RbTi2PCl6 in P4/mmm; DFT (PBEsol) (remark: doubtful); magnetic moment 0.60 μB per atom
MnS in I-4m2, +1% biaxial strain in the (001) plane; DFT (PBE); largest spin moment on one atom 3.882 μB; energy relative to the unstrained cell 0.814 meV/atom; mean in-plane stress, positive in tension 0.628 GPa; vs measured: unstrained MnS (Fm-3m): ordered moment = 4.54 μB (powder, for Mn, 4.2 K, neutron diffraction)
Pt3PdGeSi3 in Pm, +2% uniaxial strain along [100]; DFT (PBE); density of states within about 0.2 eV of the Fermi level 0.238 states/eV per atom
W3Re in Immm, +1.6% uniaxial strain along [010]; PET-OMat-S (machine-learned potential); volume 16.0 Å³ per atom